{"formula": "Sc3BN4", "sg": "Pm", "case": "at 3 GPa", "xc": "RPBE", "electron effective mass [m0]": 0.87}
{"formula": "orthorhombic LaCoO₃", "sg": "Imma", "case": "biaxially strained by -4.5% in the (010) plane", "measured": "LaCoO3 (phase not stated): saturation moment per atom = 0.12 μB (10 K, tensile-strained epitaxial film on LSAT(110), magnetization curve)", "xc": "r2SCAN", "net magnetization [Bohr magnetons per atom]": 0.30}
{"formula": "tetragonal Sr₂NiIn₄Ga₆", "sg": "I4/mmm", "xc": "PBE", "net magnetization [Bohr magnetons per atom]": 0.00}
{"formula": "monoclinic Mo₂S₃Se", "sg": "C2/m", "case": "biaxially strained by +1.6% in the (100) plane", "xc": "LDA", "remark": "doubtful", "electron effective mass [m0]": 0.65}
{"formula": "TiRu3O8", "sg": "P2/m", "xc": "PBE", "remark": "doubtful: it includes the strain energy of another functional's geometry", "ΔEf [eV atom⁻¹]": -1.46}
{"formula": "monoclinic InGa₃O₆", "sg": "Cm", "case": "biaxially strained by +1.5% in the (001) plane", "xc": "PBE", "remark": "doubtful", "hole conductivity effective mass (directional harmonic mean) [m0]": 1.609}
{"formula": "Y2O3", "sg": "P21/m", "measured": "Y2O3 (C): formation enthalpy = -1905.3 kJ/mol (298 K)", "xc": "PBEsol", "ΔEf [eV atom⁻¹]": -3.63}
{"formula": "cubic Sn₂HfTiO₆", "sg": "Fm3̄m", "case": "using the Pb₂HfTiO₆ cell parameters", "xc": "PBEsol", "computed bandgap energy [eV]": 1.72}
{"formula": "monoclinic CuSbI₄", "sg": "P2/m", "xc": "PBEsol+D3", "remark": "doubtful", "hole conductivity effective mass (directional harmonic mean) [m0]": 1.000}
{"formula": "tetragonal Ga₂PSb", "sg": "P4̄m2", "case": "using the In₂PSb cell parameters", "xc": "PBE+D4", "computed bandgap energy [eV]": 0.00}
{"formula": "hexagonal YN", "sg": "P6̄m2", "measured": "YN (cubic, Fm-3m): formation enthalpy = -299.2 kJ/mol (298 K)", "xc": "r2SCAN", "remark": "doubtful: it includes the strain energy of another functional's geometry", "ΔEf [eV atom⁻¹]": -1.49}
{"formula": "HfNBr", "case": "sheet", "xc": "PBE", "ionization energy [eV]": 6.17}
{"formula": "rhombohedral InGaPSb", "sg": "R3m", "case": "uniaxial strain ε = +1.5% along [0001]", "xc": "PBE+D3(BJ)", "DOS within ~0.2 eV of EF [states/eV per atom]": 0.163, "avg. Fermi velocity vF [10⁵ m/s]": 3.875}
{"formula": "monoclinic Ga₂PAs", "sg": "Cm", "case": "biaxially strained by -3% in the (100) plane", "xc": "LDA", "mean atomic volume [Å³/atom]": 20.3}
{"formula": "trigonal PbZnSeTe", "sg": "P3m1", "xc": "PW91", "hole conductivity effective mass (directional harmonic mean) [m0]": 0.463}
{"formula": "MgCoO2", "sg": "Pmc21", "case": "-1.5% biaxial strain in the (001) plane", "xc": "PET-OMat-S (machine-learned potential)", "mean atomic volume [Å³/atom]": 12.1}
{"formula": "monoclinic Ge₈S₃Se₄Te", "sg": "Pm", "xc": "LDA", "hole conductivity effective mass (directional harmonic mean) [m0]": 0.456}
{"formula": "orthorhombic Ga₂AlNAs₂", "sg": "Imm2", "xc": "PET-OMat-S (machine-learned potential)", "ΔEf [eV atom⁻¹]": -0.30}
{"formula": "orthorhombic Co₂FeAl", "sg": "Cmmm", "measured": "Co2FeAl (Fm-3m): saturation moment per atom = 1.35 μB (polycrystal, 4.2 K, SQUID magnetometry)", "xc": "PBEsol", "net magnetization [Bohr magnetons per atom]": 1.23}
{"formula": "rhombohedral Bi₂RuFeO₆", "sg": "R3", "case": "+3% biaxial strain in (0001), no Poisson relaxation", "xc": "PBEsol", "remark": "doubtful", "Fermi-level density of states [states/eV per atom]": 0.669, "spin polarization near the Fermi level [%]": 31.06}
{"formula": "Fe2TiO4", "sg": "Fd-3m", "measured": "volume = 11.14 Å³/atom (diffraction)", "xc": "PET-OMat-S (machine-learned potential)", "mean atomic volume [Å³/atom]": 11.5}
{"formula": "trigonal CdZn₅S₃Se₃", "sg": "P3m1", "case": "shear strain of +2.25% between the [11̄00] and [112̄0] directions", "xc": "PBE", "⟨dNN⟩ [Å]": 2.414, "shortest Zn–neighbor distance in the first coordination shell [Å]": 2.345, "longest Zn–X distance (X = first-shell neighbor) [Å]": 2.480}
{"formula": "InGa", "sg": "C2/m", "xc": "RPBE", "ΔEf [eV atom⁻¹]": 0.04}
{"formula": "cubic perovskite PbSnO₃", "xc": "AM05", "remark": "doubtful", "hole conductivity effective mass (directional harmonic mean) [m0]": 1.414}